First-principles data

Formula; Symmetry; Case; Functional; Remark; Highest phonon wavenumber at q = 0 (without LO–TO splitting) [cm-1]; experiment
TaTiNbAu; P4mm, #99; using the HfTiNbAu cell parameters; PET-OMat-S (machine-learned potential); without LO-TO splitting; 227; -
carborundum; Imm2, #44; under 2 GPa; PET-MAD-S 1.6 (machine-learned potential); without LO-TO splitting; 894; SiC (3-layer polytype, F-43m) at ambient pressure: highest zone-centre phonon 795 cm⁻¹ (Raman)
LaZnGa; P4/nmm, #129; -; DFT (PBEsol); without LO-TO splitting; 186; -
RhCo5; P4/mmm, #123; using the RhCu5 cell parameters; r2SCAN meta-GGA; without LO-TO splitting; 255; -
LaPt2Al; R-3m; -; PET-OMAD-S (machine-learned potential); without LO-TO splitting; 309; -
KB3S5; P1, #1; uniaxially strained by +2.4% along [010]; r2SCAN meta-GGA; without LO-TO splitting; 962; -
ZnIn3AsSe4; P1, #1; -; DFT (PBEsol); without LO-TO splitting; 230; -
FeCo2Ga; Fm-3m, #225; +2.4% biaxial strain parallel to (001); PET-OMat-S (machine-learned potential); without LO-TO splitting; 243; -
scandium orthoniobate; Cmc21, #36; +2.4% biaxial strain parallel to (001); r2SCAN meta-GGA; without LO-TO splitting; 942; -
Ti2GaN; R-3m; at 5 GPa; r2SCAN meta-GGA; without LO-TO splitting; 618; -
HfZrNb2Si2; I4mm; -; PET-MAD-S 1.6 (machine-learned potential); without LO-TO splitting; 344; -
ordered Li0.2K0.4Rb0.4F; C2/m, #12; -; PET-MAD-S 1.6+D3(BJ) (machine-learned potential); without LO-TO splitting; 362; -
ordered Mg0.2Cd0.8Se0.4Te0.6; R3m, #160; under 6 GPa; r2SCAN meta-GGA; without LO-TO splitting; 315; -
CuGeP2; I-42d, #122; +2% biaxial strain parallel to (001); DFT (PBEsol); without LO-TO splitting; 352; -
Sr2ZnNAs; P21/m; -; r2SCAN meta-GGA; without LO-TO splitting; 601; -
ZrNi2Si2; I4/mmm; -; HSE06 hybrid DFT; without LO-TO splitting; 486; -
TiPdAg2; Pmmn, #59; -; DFT (PBEsol); without LO-TO splitting; 231; -
L10 NiFe; P4/mmm; +3.6% shear strain between [001] and [100]; r2SCAN meta-GGA; without LO-TO splitting; 311; -
cubic perovskite CsHgF3; Pm-3m; -3.6% biaxial strain in the (111) plane; DFT (PBEsol); without LO-TO splitting; 390; -
W2Ta; Cmcm, #63; -; r2SCAN meta-GGA; without LO-TO splitting; 213; -
BeHg3Te4; I-42m, #121; -; PET-OMat-S (machine-learned potential); without LO-TO splitting; 401; -
Sr2TiAlO6; Fm-3m, #225; -; r2SCAN meta-GGA; without LO-TO splitting; 785; -
BeZnTe2; Pmn21, #31; uniaxially strained by +1.2% along [001]; DFT (PBEsol); without LO-TO splitting; 486; -
Rb2HOCl; P21/m, #11; -; r2SCAN meta-GGA; without LO-TO splitting; 3773; -